Simulation summary

At the DFT-LDA level, Ga₅AlSb₆ (Pm) shows a volume of 27.9 Å³ per atom. According to PET-OMat-S (machine-learned potential), alpha-bismuth ferrite (external pressure of 10 GPa) has a volume of 11.9 Å³ per atom. As measured, BiFeO3 (R3c) at ambient pressure has a volume of 12.36 Å³/atom (296 K, diffraction).